First-principles data

At the LDA level, AlPt$_{2}$Ti$_{2}$As (space group Pmn2$_{1}$) (remark: doubtful: the average over energy may be far from the value at the Fermi level itself, and can even change the other way) shows a DOS within ~0.4 eV of E$_{F}$ of 0.583 states/eV per atom.
According to PBEsol, a phosphorus substitutional on carbon (P$_{\mathrm{C}}$) (next to 3 Si and 1 Ta) in TaSiC$_{2}$ (space group P3m1) (P doping level: 25%) has a DOS within ~0.4 eV of E$_{F}$ of 0.249 states/eV per atom.
According to PBE, Cr3Ge (space group Pm-3n) has a DOS within ~0.4 eV of E$_{F}$ of 0.777 states/eV per atom.
At the LDA level, Ni$_{10}$Co$_{2}$Fe$_{3}$Mn (space group P4mm) (middle pair) shows a DOS within ~0.4 eV of E$_{F}$ of 1.076 states/eV per atom, a near-E$_{F}$ spin polarization of -25.33 %, a total spin moment m$_{s}$ of the cell of 19.45 μ_B and a maximum atom-resolved spin moment of 2.734 μ_B.
At the LDA level, a carbon substitutional on phosphorus (C$_{\mathrm{P}}$) in molybdenum phosphide (MoP) (space group P3m1) (1 out of 18) shows a DOS within ~0.4 eV of E$_{F}$ of 0.402 states/eV per atom.
At the LDA level, a neutral nitrogen interstitial (N$_{\mathrm{i}}$) in IrScAs (space group P31m) (supercell size: 27 atoms) shows a DOS within ~0.4 eV of E$_{F}$ of 0.441 states/eV per atom.
According to LDA, a bromine substitutional on sulfur (Br$_{\mathrm{S}}$) (site 1 of 4) in ReMo$_{3}$S$_{8}$ (space group Pmm2) (Br doping level: 12.5%) has a DOS within ~0.4 eV of E$_{F}$ of 0.442 states/eV per atom.
According to PBE, rhombohedral TiAlO3 (space group R3c, #161) has a DOS within ~0.4 eV of E$_{F}$ of 0.490 states/eV per atom, a near-E$_{F}$ spin polarization of 97.73 % and a maximum atom-resolved spin moment of 1.120 μ_B.
According to rSCAN, Mo$_{3}$Nb$_{2}$ZrC$_{6}$ (space group P2/m) has a DOS within ~0.4 eV of E$_{F}$ of 0.409 states/eV per atom.
According to optB88-vdW, Mo$_{2}$WTaS$_{8}$ (space group P3m1) has a DOS within ~0.4 eV of E$_{F}$ of 0.186 states/eV per atom.
According to LDA, the neutral nickel vacancy (V$_{\mathrm{Ni}}$) (4-fold site) in trinickel tetrasulfide (Ni$_{3}$S$_{4}$) (space group I4$_{1}$/amd) (supercell size: 28 atoms) has a DOS within ~0.4 eV of E$_{F}$ of 0.598 states/eV per atom.
According to PBEsol, the neutral tantalum vacancy (V$_{\mathrm{Ta}}$) (site 1 of 3) in NbTaCN (space group Pm) (supercell size: 24 atoms) has a DOS within ~0.4 eV of E$_{F}$ of 0.354 states/eV per atom.
At the r²SCAN level, a neutral tantalum-on-titanium antisite defect (Ta$_{\mathrm{Ti}}$) in NbTaTiC$_{3}$ (space group Cm) (biaxially strained by +0.75% in the (10$\bar{1}$0) plane, cell of 24 atoms) shows a DOS within ~0.4 eV of E$_{F}$ of 0.310 states/eV per atom.
At the r²SCAN+rVV10 level, PtVS$_{4}$ (space group P$\bar{3}$m1) shows a DOS within ~0.4 eV of E$_{F}$ of 0.394 states/eV per atom, a near-E$_{F}$ spin polarization of 78.32 % and a maximum atom-resolved spin moment of 1.299 μ_B.
According to PBE, a neutral Sn vacancy in AgSnSe2 (space group R-3m) (28-atom cell) has a DOS within ~0.4 eV of E$_{F}$ of 0.369 states/eV per atom.
At the PBE level, the neutral antimony vacancy (V$_{\mathrm{Sb}}$) in CuAl2-type chromium diantimonide (space group I4/mcm) (supercell size: 24 atoms) shows a DOS within ~0.4 eV of E$_{F}$ of 0.744 states/eV per atom, a near-E$_{F}$ spin polarization of 14.24 %, a total spin moment m$_{s}$ of the cell of 18.31 μ_B and a maximum atom-resolved spin moment of 2.510 μ_B.
At the LDA level, a neutral yttrium-on-gold antisite defect (Y$_{\mathrm{Au}}$) in AgAu$_{4}$Y (space group F$\bar{4}$3m) (supercell size: 24 atoms) shows a DOS within ~0.4 eV of E$_{F}$ of 0.416 states/eV per atom.
At the revTPSS level, PtTi$_{2}$ZrSi$_{4}$ (space group Pm) shows a DOS within ~0.4 eV of E$_{F}$ of 0.569 states/eV per atom.
At the r²SCAN level, TaW6 (space group Fmmm) (remark: doubtful: the average over energy may be far from the value at the Fermi level itself, and can even change the other way) shows a DOS within ~0.4 eV of E$_{F}$ of 0.407 states/eV per atom.
At the PBEsol level, a two-dimensional (2D) nanosheet of WTaS$_{4}$ shows a DOS within ~0.4 eV of E$_{F}$ of 0.406 states/eV per atom.
At the PW91 level, a neutral Ta vacancy in Ta2AsP (space group P-6m2) (36-atom cell) shows a DOS within ~0.4 eV of E$_{F}$ of 0.372 states/eV per atom.
According to PBE+D3, a neutral aluminum-on-gallium antisite defect (Al$_{\mathrm{Ga}}$) in AlGaNAs (space group R3m) (supercell size: 28 atoms) has a DOS within ~0.4 eV of E$_{F}$ of 0.157 states/eV per atom.
According to r²SCAN, a neutral Hf vacancy in HfPd2 (space group I4/mmm) (under +2.4% of biaxial strain in the (001) plane, 27-atom cell) has a DOS within ~0.4 eV of E$_{F}$ of 0.583 states/eV per atom.
At the rev-vdW-DF2 level, a neutral Pt vacancy (next to 6 S) in PtSeS (space group P3m1) (36-atom cell) shows a DOS within ~0.4 eV of E$_{F}$ of 0.354 states/eV per atom.
At the PBEsol level, MnInO$_{3}$ (space group P6$_{3}$/mmc) (remark: not the ground state) shows a DOS within ~0.4 eV of E$_{F}$ of 0.171 states/eV per atom, a near-E$_{F}$ spin polarization of -4.66 % and a maximum atom-resolved spin moment of 2.945 μ_B. In the lab, MnInO3 (P63cm) shows an ordered moment of 3.25 μB (for Mn, at 1.5 K, by neutron diffraction, on a powder).
At the r²SCAN+rVV10 level, TiMoSe4 (space group P-6m2) shows a DOS within ~0.4 eV of E$_{F}$ of 0.220 states/eV per atom.
According to PBE, Co$_{4}$W$_{4}$B$_{2}$AsP (space group Pm) has a DOS within ~0.4 eV of E$_{F}$ of 0.633 states/eV per atom.
According to PBEsol, molybdenum disilicide (MoSi$_{2}$) (space group Fmmm) (biaxially strained by +0.75% in the (110) plane) has a DOS within ~0.4 eV of E$_{F}$ of 0.135 states/eV per atom.
According to PBE, a zinc substitutional on nickel (Zn$_{\mathrm{Ni}}$) (12-fold site) in AlTlNi$_{6}$N$_{2}$ (space group P4/mmm) (Zn doping level: 8.33%) has a DOS within ~0.4 eV of E$_{F}$ of 0.561 states/eV per atom.
At the PBE level, a neutral aluminum-on-nickel antisite defect (Al$_{\mathrm{Ni}}$) (site 1 of 2) in Al$_{5}$Ni$_{3}$Co$_{2}$ (space group Cmmm) (supercell size: 40 atoms) shows a DOS within ~0.4 eV of E$_{F}$ of 0.467 states/eV per atom.
At the MS2 level, a cadmium substitutional on aluminum (Cd$_{\mathrm{Al}}$) (next to 2 Cu and 5 Pt) in Al$_{4}$CuPt$_{3}$ (space group R3) (Cd doping level: 25%) (remark: doubtful: the average over energy may be far from the value at the Fermi level itself, and can even change the other way) shows a DOS within ~0.4 eV of E$_{F}$ of 0.223 states/eV per atom.
According to GFN1-xTB (tight binding), a neutral S vacancy (next to 3 W) in NbWS2Se2 (space group P3m1) (24-atom cell) has a DOS within ~0.4 eV of E$_{F}$ of 0.562 states/eV per atom.